Computed values

crystal & space group & case & experiment & theory & remark & atomic volume [Å³/atom] \\
\hline
BrCsIK & #160 & +2% strain applied along the [0001] axis & - & MS2 & - & 46.9 \\
MoO$_{3}$ (molybdenum oxide) & #173 & -2.4% biaxial strain parallel to (10$\bar{1}$0) & unstrained MoO3 (Pnma): volume = 12.68 Å³/atom (diffraction) & DFT-PBEsol & - & 11.7 \\
ordered Hg$_{0.5}$Mg$_{0.5}$Se & #26 & - & - & PET-OMat-S (machine-learned potential) & - & 28.8 \\
SrSc$_{2}$HfO$_{6}$ (strontium scandium hafnium oxide) & #146 & - & - & mBEEF & - & 13.1 \\
As$_{2}$Ga$_{3}$InP$_{2}$ & #156 & at a pressure of 1 GPa & - & vdW-DF2 & - & 25.2 \\
AlAsO$_{6}$Sr$_{2}$ & #225 & -1% strain applied along the [111] axis & - & DFT-PBEsol & - & 10.7 \\
BaCu$_{2}$Sn$_{2}$ intermetallic & #12 & - & - & PET-MAD-S 1.6 (machine-learned potential) & - & 24.6 \\
Ti$_{4}$Cr intermetallic & #87 & - & - & DFT (r2SCAN) & - & 16.0 \\
YPt$_{3}$B (yttrium platinum boride) & #99 & - & - & r²SCAN+D3(BJ)-ATM & - & 15.7 \\
Sr$_{2}$PbSnO (strontium lead tin oxide) & #123 & - & - & MACE-MPA-0 (machine-learned potential) & - & 26.3 \\
Al$_{4}$BNP$_{4}$ & #160 & - & - & hybrid DFT (HSE06) & - & 16.5 \\
NaCaAs (sodium calcium arsenide) & #216 & - & - & MS2 & - & 27.6 \\
TaMn$_{4}$Ru intermetallic & #216 & +2% biaxial strain parallel to (111) & - & hybrid DFT (HSE06) & - & 12.3 \\
2H-WS2 & P63/mmc & -1.5% uniaxial strain along [1-100] & unstrained WS2 (P63/mmc): volume = 17.68 Å³/atom (diffraction) & rev-vdW-DF2 & - & 17.8 \\
AgNi2AlO4 & I-42m & +2.4% biaxial strain in the (110) plane & - & LDA+U & doubtful: the cell isn't fully relaxed & 11.3 \\
SrCaMn4P4 & Cmmm & - & - & DFT (r2SCAN) & doubtful: it relaxed to a cell whose proportions differ from the given one's by over 8% & 16.7 \\